Task: estimate the DFT-HSE06 result for the (001) surface of TiMnO4 (space group P2/c) (4.9 Å film) (remark: not the ground state).
Answer: highest spin moment of any atom 2.654 μB

Q: What does DFT-HSE06 give for monoclinic chromium titanium niobium nitride (CrTi$_{2}$NbN$_{4}$) (space group P2/m)?
A: The highest spin moment of any atom is 2.607 μB.

Task: estimate the DFT-PBEsol result for a (11-20)-oriented surface of hexagonal gadolinium copper germanide (GdCuGe) (space group P6$_{3}$/mmc) (film thickness 4.2 Å).
Answer: highest spin moment of any atom 6.959 μB

Task: estimate the DFT-PBEsol result for a selenium-for-phosphorus substitution in a sheet of CaPS$_{3}$ (1/6 substitution) (remark: doubtful: the cell's symmetry or starting geometry may have kept it from a lower structure).
Answer: highest spin moment of any atom 0.132 μB

Task: estimate the LDA+U result for a (0001)-oriented surface of trigonal barium nickel fluoride (Ba$_{2}$NiF$_{6}$) (space group P-3m1) (film thickness 9.0 Å).
Answer: highest spin moment of any atom 1.727 μB

Task: estimate the BEEF-vdW result for the neutral molybdenum self-interstitial in orthorhombic strontium molybdenum aluminum oxide (Sr$_{4}$MoAlO$_{8}$) (space group Cmmm) (supercell of 28 atoms) (remark: doubtful: differences from other cells or methods may come from unequal k-meshes, smearings or other settings).
Answer: highest spin moment of any atom 2.840 μB

Task: estimate the DFT-r2SCAN result for the (001) surface of Na2Li2IrO4 (space group C2/m) (18.0 Å film).
Answer: highest spin moment of any atom 0.543 μB

Q: What does BEEF-vdW give for Ruddlesden-Popper Sr$_{3}$Mn$_{2}$O$_{7}$ (remark: not the ground state)?
A: The highest spin moment of any atom is 2.628 μB.

Task: estimate the r2SCAN+D3(BJ)-ATM result for a (101)-oriented tetragonal Rb$_{2}$VCl$_{4}$Br$_{2}$ surface (space group I4/mmm) (film thickness 11.5 Å).
Answer: highest spin moment of any atom 1.004 μB

Task: estimate the DFT-r2SCAN result for a 2D form of trigonal magnesium manganese iodide (Mg$_{2}$MnI$_{6}$) (space group P-31m) (1L).
Answer: highest spin moment of any atom 4.634 μB

Q: What does DFT (LDA) give for trirutile-type NiTa$_{2}$O$_{6}$?
A: The highest spin moment of any atom is 1.536 μB.
As measured, it has an ordered moment of 1.6 μB (for Ni, 1.5 K, neutron powder diffraction).

Q: What does r2SCAN+rVV10 give for a (001)-oriented surface of monoclinic lead ruthenium bismuth oxide (Pb$_{2}$RuBiO$_{6}$) (space group P2$_{1}$/c) (film thickness 16.6 Å) (remark: not the ground state)?
A: The highest spin moment of any atom is 1.614 μB.

Q: What does r2SCAN+rVV10 give for orthorhombic Cs$_{2}$IrOCl$_{5}$ (space group Cmcm)?
A: The highest spin moment of any atom is 0.840 μB.

Q: What does DFT-HSE06 give for the (010) surface of Sr2GdO4 (space group Pbam) (10.0 Å film)?
A: The highest spin moment of any atom is 6.818 μB.

Q: What does r2SCAN+rVV10 give for the (010) face of orthorhombic SrCuCo2F8 (space group Cmmm, No. 65) (10.8 Å thick layer)?
A: The highest spin moment of any atom is 2.755 μB.

Task: estimate the DFT-HSE06 result for hexagonal manganese telluride (Mn$_{2}$Te$_{3}$) (space group P6$_{3}$/mcm).
Answer: highest spin moment of any atom 4.023 μB

Task: estimate the DFT-r2SCAN result for rhombohedral lanthanum nickel titanium oxide (La$_{2}$NiTiO$_{6}$) (space group R-3) (remark: not the ground state).
Answer: highest spin moment of any atom 1.661 μB
As measured, La2NiTiO6 (P21/c) has an ordered moment of 2.05 μB (for Ni, 1.5 K, neutron powder diffraction).

Task: estimate the DFT-HSE06 result for Cl substituting for O (next to 1 Nb) in Mg3Nb2O8 (space group C2/m) (1 in 16) (remark: doubtful: differences from other cells or methods may come from unequal k-meshes, smearings or other settings).
Answer: highest spin moment of any atom 0.325 μB

Task: estimate the DFT-PBEsol result for the (010) face of monoclinic La2ZnIrO6 (space group P21/c, No. 14) (5.7 Å thick layer).
Answer: highest spin moment of any atom 0.446 μB

Task: estimate the DFT-PBEsol result for orthorhombic FeSeO$_{4}$ (space group Pmn2$_{1}$) (remark: not the ground state).
Answer: highest spin moment of any atom 3.468 μB

Q: What does HSE12 give for orthorhombic SmOF (space group Pnma)?
A: The highest spin moment of any atom is 4.882 μB.

Task: estimate the LAK result for a 2D form of monoclinic CrClBr$_{2}$ (space group C2/m) (1L).
Answer: highest spin moment of any atom 3.002 μB

Task: estimate the DFT-r2SCAN result for the (10-10) surface of RbNiBr3 (space group P63/mmc) (12.5 Å film) (remark: not the ground state).
Answer: highest spin moment of any atom 1.549 μB

Q: What does LDA+U give for orthorhombic indium chromium sulfide (InCrS$_{3}$) (space group Cmc2$_{1}$)?
A: The highest spin moment of any atom is 3.167 μB.